First-principles data

With PBEsol, we obtain for delafossite CuScO2 (R-3m) a V/N of 12.5 A^3/atom. When it is measured, the volume is 12.75 Å³/atom (diffraction).
With r2SCAN+rVV10, we obtain for InAlTe₃ (Cc, monoclinic) a V/N of 34.0 A^3/atom.
With r2SCAN, we obtain for the (10-2) surface plane of CsSb₂S₄ (P-1, triclinic) a specific surface energy of 0.21 J/m^2.
With r2SCAN, from the optical spectrum, we obtain for TiMo (Cmmm, orthorhombic) a plasma frequency of the Drude term of 6.99 eV.
Calculations on Pb₂V₃O₉ (Cc, monoclinic) with derived from Berry phases for the Born charges (r2SCAN+U) yield a largest principal Born effective charge of V of 5.47 e.
Calculations on chalcopyrite BeSiSb₂ (I-42d, tetragonal) with HSEsol yield an E_form of 0.02 eV atom⁻¹.
With r2SCAN+rVV10, we obtain for AsSe₂ (C2, monoclinic) a B0 of 19 GPa.
With r2SCAN, we obtain for Sc₆SbO₁₂ (R-3, rhombohedral) an E_form of -3.31 eV atom⁻¹.